Simulation summary

Calculations on the (010) face of lithium hafnate in #15 (13.4 Å film) with HSE06@PBE yield a conduction band minimum below the vacuum level of 1.86 eV. With MACE-MPA-0+D3(BJ) (machine-learned potential), we obtain for ScAlO3 in R3c a second-order elastic constant C44 of 105.7 GPa and a ν (Hill average) of 0.259. Calculations on the (110) face of CoFe2Mn in #99 (7.9 Å film) with RPBE (remark: doubtful: it includes the strain energy of another functional's geometry) yield a surface formation energy of 2.28 J/m^2. Calculations on NiPdSi2 in #4 with DFT-r2SCAN yield a cell volume per atom of 12.7 Å3/atom. With DFT (LDA), we obtain for the (11-20) face of CGe3 in #187 (3.6 Å film) a D(E) averaged from about 0.2 eV below to about 0.2 eV above E_F of 0.284 states/eV per atom. Calculations on Cd3SSeTe in #44 with DFT-PBE yield an average electron effective mass of 0.06 m_0. With r²SCAN+rVV10, we obtain for BiSbSTe2 in R3m (remark: without LO-TO splitting) an ω_max(Γ) of 206 cm^-1. With HSE06@PBE, we obtain for a (110) film of ZnO (about 10 Å thick, with Cd for the outermost Zn) a conduction band minimum below the vacuum level of 4.82 eV. Calculations on Sc3InN4 in Pm-3m with DFT-PBE yield a density of 5.313 g/cm³, an average nearest-neighbor distance of 2.286 Å, an a of 4.572 Å, an average nearest-neighbor distance around Sc (CN = 6) of 2.286 Å and an average nearest-neighbor distance around In (CN = 6) of 2.286 Å. Calculations on a neutral platinum vacancy defect in PtSiZr in #62 (24-atom cell) with DFT-PBE yield a mean radial displacement of the defect's first coordination shell (positive outward) of -0.081 Å and a largest host-atom relaxation distance of 0.107 Å. With GFN1-xTB (tight binding), we obtain for AsIn4P3 in #38 a cell volume per atom of 26.9 Å3/atom. With DFT-PBE, we obtain for substitutional bismuth on the silicon site (site 2 of 3) in C2NbSi in #156 (16.7% Bi) a D(E) averaged from about 0.4 eV below to about 0.4 eV above E_F of 0.301 states/eV per atom. Calculations on a slab model of the (11-20) surface of antimony (about 9 Å thick, with As for the outermost Sb) with PW91 yield a WF of 4.54 eV. Calculations on the (10-10) face of β-cuprous iodide in #186 (3.6 Å film) with DFT-PBEsol yield a surface formation energy of 0.15 J/m^2. Calculations on orthorhombic molybdic oxide with rev-vdW-DF2 yield a calculated bandgap of 1.75 eV. In the lab, it shows a band gap of 3.2 eV (orthorhombic alpha-MoO3). With vdW-DF, we obtain for a free-standing 2D crystal of indium monotelluride in #160 (2 layers) a calculated bandgap of 0.73 eV. Measurements on InTe (P63/mmc) find a band gap of 1.8 eV (film, 2 layers, scanning tunnelling spectroscopy).